Simulation summary

When SnGe7 (space group P-43m) is calculated with GGA-PBE, the longitudinal speed of sound in a polycrystal is 4.532 km/s, the transverse speed of sound in a polycrystal is 2.729 km/s and the elastic Debye temperature is 305.6 K. We ran GGA-PBEsol on a neutral Se vacancy in PbSnSe2 (space group R-3m) (28-atom cell) (remark: doubtful) and found that its calculated gap between filled and empty levels is 0.156 eV. We ran GGA-PBEsol on a neutral nitrogen interstitial defect in YB6 (space group Pm-3m) (supercell of 28 atoms) and found that its density of states within about 0.4 eV of the Fermi level is 0.150 states/eV per atom. We ran GGA-PBE on a (11-20)-oriented surface of In3PAsSb (space group P3m1) (6.6-Å-thick slab) and found that its surface energy is 0.4 J/m². When GaAlSe3 (space group Cm) is calculated with HSE06@PBE, the calculated smallest direct gap is 1.656 eV. When a neutral vacancy on the magnesium sublattice in Mg3ZnO4 (space group Pm-3m) (32-atom host supercell, chemical potentials taken from the elemental phases) is calculated with DFT-LDA (remark: doubtful: it includes the strain energy of another functional's geometry), the defect formation energy is 8.6 eV. We ran r²SCAN on CrBr3 (space group R-3) and found that its largest spin moment on one atom is 3.046 μB. In the lab, CrBr3 (R-3) shows an ordered moment of 2.74 μB (for Cr, extrapolated to 0 K, by neutron diffraction, on a powder). We ran GGA-PBE on MgZnSi2N4 (space group P21) and found that its lattice constant a is 5.291 Å, its lattice constant b is 5.059 Å, its lattice constant c is 6.397 Å, its density is 3.916 g/cm³, its mean distance to the nearest neighbour is 1.832 Å and its β of the conventional cell is 90.02 °.